Computed values

As measured, CoPt (P4/mmm) at ambient pressure has a volume of 13.34 Å³/atom (diffraction). According to DFT-PBEsol, Bh CoPt (space group P-6m2, hexagonal) (at 2 GPa) has a volume per atom of 13 Å^3/atom.

According to vdW-DF-cx, TiTaSiGe (space group Pmmm, orthorhombic) (under biaxial strain of -1.5% in the (001) plane) (remark: doubtful: the average over energy may be far from the value at the Fermi level itself, and can even change the other way) has a near-Fermi-level density of states (DOS, window half-width ≈ 0.2 eV) of 0.518 states/eV per atom.

At the DFT-HSE06 level, GeSiO4 (space group Cmmm, orthorhombic) (under uniaxial strain of +1% in the [100] direction) shows a theoretical direct band gap of 4.316 eV.

According to CHGNet 0.3.0 (machine-learned potential), ScTaPd6 (space group P4/mmm, tetragonal) has a volume per atom of 16 Å^3/atom.